Simulation summary

PET-OMat-S (machine-learned potential) run on Ge10Si5C [P1, no. 1], neutral Si vacancy (site 3 of 5), 32 atoms per supercell, pure elements as reference finished: defect formation enthalpy ΔHf = 2.06 eV
MACE-MPA-0 (machine-learned potential) run on Fe4Ni3Pt [I4/mmm, no. 139] finished: bulk modulus B = 187 GPa
HSE06 hybrid DFT run on Zn3SeTe2 (010) surface [Cc, no. 9], d_slab = 18.8 Å finished: computed energy gap = 2.33 eV
MN15-L run on Sc2Se [P-3m1, no. 164], Te incorporated on the Se sublattice, substituted fraction x = 1/9 finished: electronic density of states near the Fermi level (within about 0.4 eV) = 1.026 states/eV per atom
r2SCAN meta-GGA run on Zn4SSe2Te [R3m, no. 160] finished: average volume per atom = 23.3 Å³ per atom
DFT (PBEsol) run on Ir3Si2 (11-20) surface [P-3m1, no. 164], d_slab = 4.0 Å finished: electronic density of states near the Fermi level (within about 0.2 eV) = 1.013 states/eV per atom
DFT (PBEsol) run on Ag2Al2S3O [C2, no. 5] finished: harmonic average of the effective mass of holes over crystal directions = 1.855 mₑ, largest normal-mode wavenumber at the simulation cell's Brillouin-zone center = 906.0 cm-1
PET-OMat-S (machine-learned potential) run on Rh3In4 [R-3m, no. 166], neutral In self-interstitial, 28-atom simulation cell, Rh-rich chemical potentials finished: defect formation enthalpy ΔHf = 1.88 eV
HSE06 hybrid DFT run on Na2LiTlCl6 [R3, no. 146], neutral Li on the Tl site, 40 atoms per supercell, pure elements as reference (remark: doubtful: it includes the strain energy of another functional's geometry) finished: defect formation enthalpy ΔHf = 0.78 eV
r2SCAN meta-GGA run on brownmillerite Ca2Al2O5, Cu incorporated on the Ca sublattice, substituted fraction x = 1/8 finished: ΔE_sub = 6.27 eV
DFT (PBEsol) run on Sc2Cu2Bi [P4/mbm] finished: c33 = 118.8 GPa, c44 = 51.66 GPa, isotropic Poisson ratio (VRH) = 0.284, polycrystalline longitudinal sound velocity = 4.423 km s⁻¹, speed of sound (shear waves, polycrystal) = 2.428 km s⁻¹, θD^el = 305.0 K
DFT (PBEsol) run on rhombohedral perovskite LaAlO3 finished: computed largest Eg near the Fermi energy = 3.942 eV, computed HOMO-LUMO gap = 3.942 eV; vs measured: band gap = 5.6 eV (single crystal, optical measurement)
r2SCAN meta-GGA run on Ti5TaN6 [C2/m, no. 12] finished: average volume per atom = 9.7 Å³ per atom
r2SCAN meta-GGA run on MgScIrNi [F-43m], (110) surface, 6.6 Å film finished: computed energy gap = 0.00 eV
r2SCAN meta-GGA run on SrNiSO2 [Cmcm, no. 63] finished: density = 4.615 g/cm3, mean nearest-neighbor separation = 2.093 Å, lattice parameter along the a axis = 5.755 Å, cell parameter along the b axis = 10.61 Å, length of lattice vector c = 4.958 Å, mean bond length at the O site for 2-fold coordination = 1.869 Å
r2SCAN meta-GGA run on BaCu3S3 [Pm-3n, no. 223], neutral S self-interstitial, simulation box of 28 atoms finished: maximum host-atom displacement = 0.997 Å